Simulation summary

Si3C (space group P2_1/m) | r2SCAN | V/N 15.4 Å³ per atom
TiS2 (space group P-3m1), (0001)-plane biaxial strain: +1% | PBE (remark: doubtful) | electronic density of states near the Fermi level (within about 0.2 eV) 0.162 states/eV per atom
Cd2OS (space group P3m1), (0001)-plane biaxial strain: +2.4% | PET-OMat-S+D3(BJ) (machine-learned potential) | elastic strain energy 6.579 meV/atom | avg. in-plane stress (+ = tension) 2.089 GPa
geikielite (MgTiO3) (space group R-3), under an applied pressure of 5 GPa | PBEsol (remark: without LO-TO splitting) | highest phonon wavenumber at q = 0 (without LO–TO splitting) 722 cm⁻¹ [experiment: MgTiO3 (R-3) at ambient pressure: highest zone-centre phonon 714 cm⁻¹ (powder, 293 K, Raman spectroscopy)]
HfZrO4 (space group P-4m2), under an applied pressure of 12 GPa | HSE06@PBE | computed band gap E_g 6.19 eV
HgTe (space group Fm-3m), constrained to the PbTe lattice | LDA | density of states at the Fermi energy 0.770 states/eV per atom | average v_F 6.443 10⁵ m/s
rutile TiO2 (space group P42/mnm), -0.75% biaxial strain in the (001) plane | PBEsol | V/N 10.3 Å³ per atom [experiment: unstrained TiO2 (P42/mnm): volume 10.39 Å³/atom (diffraction)]
KNiFeAs2 (space group I-4m2) | PBE | electronic density of states near the Fermi level (within about 0.2 eV) 0.510 states/eV per atom
HfTiSe4 (space group Cmmm), uniaxial [100] strain of +4.5%, laterally clamped | PBEsol | electronic density of states near the Fermi level (within about 0.2 eV) 0.131 states/eV per atom | elastic strain energy 22.23 meV/atom | uniaxial stress σ (positive in tension) 6.400 GPa
Cu3Au3Sn2 (space group P-6m2) | MACE-MPA-0 (machine-learned potential) | frequency of the lowest Γ-point optical mode (negative values denote imaginary frequencies) 28.55 cm⁻¹
Cd6S3Se2Te (space group P3m1) | PET-MAD-S 1.6 (machine-learned potential) | V/N 28.0 Å³ per atom
In6Ga2Te7S (space group Amm2), uniaxial strain ε = +2% along [100] | PBEsol | elastic strain energy 2.036 meV/atom | uniaxial stress σ (positive in tension) 1.073 GPa
In2GeSiO7 (space group Cm), +2.4% biaxial strain in the (001) plane | PBEsol | longest O–neighbour distance in the first coordination sphere 1.760 Å | lattice strain perpendicular to the (001) planes -2.523 %
TiNbAlC (space group P6_3mc) | PET-MAD-S 1.6 (machine-learned potential) | relative energy vs. the P-3m1 ordering with 0% heteroatomic pairs -28.05 meV/atom
zircon-type BTaO4 | r2SCAN | V/N 8.8 Å³ per atom [experiment: volume 8.82 Å³/atom (diffraction)]
Mn2SeSO8 (space group Amm2) | LDA | magnetic moment per atom 0.83 μB/atom
Ga2Al2PAs3 (space group Cm) | GW (G0W0@PBE) | computed lowest direct bandgap 1.893 eV
Cd2SeTe (space group R3m) | Stillinger-Weber (force field) (remark: without LO-TO splitting) | highest phonon wavenumber at q = 0 (without LO–TO splitting) 242 cm⁻¹
YNi4B (space group P6/mmm), (10-10)-plane biaxial strain: +2.4% | r2SCAN | V/N 12.5 Å³ per atom
Nd2ZnO4 (space group I4/mmm) | SevenNet-0 (machine-learned potential) | frequency of the lowest Γ-point optical mode (negative values denote imaginary frequencies) -130.5 cm⁻¹
PtNiGeSi (space group P4mm) | r2SCAN (remark: doubtful) | electronic density of states near the Fermi level (within about 0.2 eV) 0.205 states/eV per atom
Ti3CrN (space group Pm-3m), under an applied pressure of 1.5 GPa | RPBE | computed band gap E_g 0.00 eV
Cd2NiH4 (space group Cmmm) | PBEsol | electronic density of states near the Fermi level (within about 0.4 eV) 0.109 states/eV per atom
RuFeSe4 (space group P2/m) | LDA | bulk modulus B 152 GPa